DFT results

DFT (PBEsol) predicts that Mg3Sc2Au2Zn (P-4m2) (remark: without LO-TO splitting) has a highest-frequency Γ mode without LO–TO splitting of 307 cm⁻¹. PET-OMAD-S (machine-learned potential) gives beta-cristobalite AlPO4 (F-43m) (remark: without LO-TO splitting) a highest-frequency Γ mode without LO–TO splitting of 1156 cm⁻¹. HISS gives A15 Ti3Hg (Pm-3n) (remark: without LO-TO splitting) a highest-frequency Γ mode without LO–TO splitting of 356 cm⁻¹. r2SCAN meta-GGA gives Rb2TeO2F4 (I4/m) (uniaxially strained by -0.8% along [001]) (remark: without LO-TO splitting) a highest-frequency Γ mode without LO–TO splitting of 833 cm⁻¹. GFN1-xTB (tight binding) gives Ga4NP2As (I-42m) (+3.6% shear strain between [110] and [001]) (remark: without LO-TO splitting) a highest-frequency Γ mode without LO–TO splitting of 368 cm⁻¹. r2SCAN meta-GGA gives Mg2Be4S3Se3 (P3m1) (remark: without LO-TO splitting) a highest-frequency Γ mode without LO–TO splitting of 630 cm⁻¹. DFT (PBEsol) gives ordered Mg0.875Cd0.125O (R-3m) (remark: without LO-TO splitting) a highest-frequency Γ mode without LO–TO splitting of 670 cm⁻¹. DFT (PBEsol) predicts that high-pressure clinoenstatite (MgSiO3) (C2/c) (external pressure of 8 GPa) (remark: without LO-TO splitting) has a highest-frequency Γ mode without LO–TO splitting of 1086 cm⁻¹. Experiment gives MgSiO3 (R-3) at ambient pressure a highest zone-centre phonon of 802 cm⁻¹ (powder, 293 K, Raman spectroscopy). r2SCAN meta-GGA gives Co2GaGe (Fm-3m) (remark: without LO-TO splitting) a highest-frequency Γ mode without LO–TO splitting of 219 cm⁻¹. HSE06 hybrid DFT gives TlBiSTe (R3m) (remark: without LO-TO splitting) a highest-frequency Γ mode without LO–TO splitting of 179 cm⁻¹. DFT (PBEsol) gives RbCdSbBr3Cl3 (P1) (remark: without LO-TO splitting) a highest-frequency Γ mode without LO–TO splitting of 226 cm⁻¹. PET-MAD-S 1.6 (machine-learned potential) predicts that Ta4WTi (P4/mmm) (remark: without LO-TO splitting) has a highest-frequency Γ mode without LO–TO splitting of 207 cm⁻¹. MACE-MPA-0 (machine-learned potential) predicts that MgSc3O (Pm-3m) (remark: without LO-TO splitting) has a highest-frequency Γ mode without LO–TO splitting of 353 cm⁻¹. DFT (PBEsol) gives AgPbBr3 (Pm) (-1.2% biaxial strain in the (001) plane) (remark: without LO-TO splitting) a highest-frequency Γ mode without LO–TO splitting of 159 cm⁻¹. SevenNet-0 (machine-learned potential) predicts that Hf5Pd3 (P4/mmm) (remark: without LO-TO splitting) has a highest-frequency Γ mode without LO–TO splitting of 141 cm⁻¹. PET-OMAD-S (machine-learned potential) predicts that ZnTlAlSe3Te (P1) (remark: without LO-TO splitting) has a highest-frequency Γ mode without LO–TO splitting of 344 cm⁻¹.